Q: What does hybrid DFT (HSE06) give for the neutral Ga vacancy (site 1 of 3) in barium gallium germanide (Ba4Ga3Ge) in Pmm2, no. 25 (32 atoms/cell)?
A: The N(E) within ~0.4 eV of E_F is 0.650 states/eV per atom.

Q: What does hybrid DFT (HSE06) give for the (010) surface of Bi4SeTe5 in C2/m (6.5 Å film)?
A: The computed energy band gap is 0.00 eV.

Task: estimate the DFT (PBEsol) result for cesium nickel telluride (Cs2Ni3Te4) in Fmmm, no. 69.
Answer: G_VRH 9.30 GPa, polycrystalline Young's modulus (Hill) 23.91 GPa, ν_H 0.286, v_L (polycrystal) 2.309 km/s and aggregate shear-wave velocity V_S 1.264 km/s

Task: estimate the TM result for neutral Co on the Sb site (9-fold site) in niobium cobalt antimonide (Nb4Co5Sb5) in I-4, no. 82 (28 atoms/cell).
Answer: net spin magnetisation per cell 3.998 μB and maximum local spin moment 2.049 μB

Q: What does hybrid DFT (HSE06) give for hafnium nickel phosphide (HfNi11P) in C2/m, no. 12?
A: The N(E) within ~0.4 eV of E_F is 0.679 states/eV per atom.

Q: What does MS1 give for intermetallic MgY2Cu2 in P4/mbm, no. 127?
A: The N(E) within ~0.4 eV of E_F is 0.855 states/eV per atom.

Q: What does DFT-LDA give for a freestanding sheet of WMoSSe3 in P2_1/m, no. 11 (2-layer-thick film)?
A: The conduction band minimum below the vacuum level is 3.99 eV.

Q: What does PBEsol+DMFT give for zirconium molybdenum germanide (Zr2MoGe6) in C222, no. 21?
A: The largest paramagnetic-state d-shell local moment at long times is 0.105 μB, the largest unscreened (instantaneous) d-shell local moment is 1.769 μB and the quasiparticle mass enhancement is 1.043.

Q: What does PET-OMat-S (machine-learned potential) give for substitutional C on the N site (next to 6 Hf) in hafnium zirconium nitride (Hf3ZrN4) in P-6m2, no. 187 (1/16 substitution)?
A: The substitution energy E_sub is 1.69 eV.

Task: estimate the WC result for MgAg3ZnGa in P21/m.
Answer: N(E) within ~0.4 eV of E_F 0.274 states/eV per atom

Task: estimate the DFT (PBEsol) result for the (110) face of intermetallic TiNb in P4/mmm, no. 123 (9.7 Å thick film).
Answer: work function φ 4.75 eV

Task: estimate the rev-vdW-DF2 result for platinum germanide (Pt2Ge) in P31m, no. 157.
Answer: N(E) within ~0.4 eV of E_F 0.249 states/eV per atom

Q: What does r2SCAN+SOC give for Pd8SbSe2 in C2/m, no. 12?
A: The N(E) within ~0.4 eV of E_F is 0.509 states/eV per atom.

Task: estimate the DFT (r2SCAN) result for Hf3Zr9Mo3C14F in Cm, no. 8.
Answer: cell parameter a 5.688 angstrom, cell length b 9.853 angstrom and unit-cell edge length c 13.42 angstrom

Q: What does rVV10 give for the (110) surface of monoclinic AlNbO4 in C2/m (7.2 Å film)?
A: The ionization potential (IP) is 7.22 eV.

Task: estimate the DFT (r2SCAN) result for Ta7GeCo4 in Immm (close pair) (remark: doubtful: the average over energy may be far from the value at the Fermi level itself, and can even change the other way).
Answer: N(E) within ~0.4 eV of E_F 0.818 states/eV per atom

Task: estimate the r2SCAN+rVV10 result for the neutral S vacancy in calcium copper sulfide (CaCu3S3) in R-3, no. 148 (28 atoms/cell).
Answer: N(E) within ~0.4 eV of E_F 0.460 states/eV per atom

Task: estimate the DFT-LDA result for the (110) face of intermetallic MgZrPdAg in F-43m, no. 216 (18.6 Å thick film) (remark: doubtful: it includes the strain energy of another functional's geometry).
Answer: specific surface energy 1.52 J/m2

Q: What does DFT (r2SCAN) give for a neutral Y vacancy in YWN3 in R3c (40-atom cell)?
A: The average outward displacement of the defect's nearest neighbors is 0.128 angstrom and the maximum host-atom displacement Δr_max is 0.145 angstrom.

Q: What does r2SCAN+rVV10 give for the (100) surface of ZrCoGe in P4/nmm (13.3 Å film) (remark: doubtful: it includes the strain energy of another functional's geometry)?
A: The specific surface energy is 2.37 J/m2.

Task: estimate the MS-PBEl result for a freestanding sheet of Mo5Se9Te in Cm, no. 8 (2-layer-thick film).
Answer: computed energy band gap 1.19 eV
As measured, MoSe1.8Te0.2 (alloy, P63/mmc) has an optical gap of 1.49 eV (1 layer, photoluminescence peak).

Task: estimate the r2SCAN+D3(BJ) result for substitutional Hf on the Sr site (9-fold site) in n = 2 Ruddlesden–Popper Sr3Ti2O7 (Hf doping level: 16.7%) (remark: doubtful: the moment doesn't fit the electron count, so bands are partly filled on this k-mesh).
Answer: net spin magnetisation per cell 1.875 μB and maximum local spin moment 0.496 μB

Task: estimate the DFT (r2SCAN) result for YSc2PtGa3Ge2 in Amm2, no. 38.
Answer: mean atomic volume 18.3 Å³/atom

Q: What does revPBE0 give for Sb substituting for V in VMoO5 in P4/n (1 in 4)?
A: The computed energy separation between the highest filled and lowest empty states is 1.846 eV, the net spin magnetisation per cell is 2 μB and the maximum local spin moment is 0.758 μB.